Ba3SrSi8O8N8 (P1): calculated and measured properties

Volume. Calculations give 13.59 Å³/atom with HSE06 and 13.52 Å³/atom with r²SCAN. In the lab it is 13.40 Å³/atom (300 K, diffraction).